Computed values

Measurements on unstrained VB2 (P6/mmm) find a volume of 7.82 Å³/atom (diffraction). When AlB2-type VB2 (P6/mmm) (-1.6% uniaxial strain along [1-100]) is calculated with DFT (PBEsol), the volume per atom is 7.6 Å³ per atom. When monoclinic InS (C2/m, No. 12) is calculated with PBE+D3(BJ), the lowest zone-center optical phonon frequency (negative if imaginary) is 53.29 cm-1.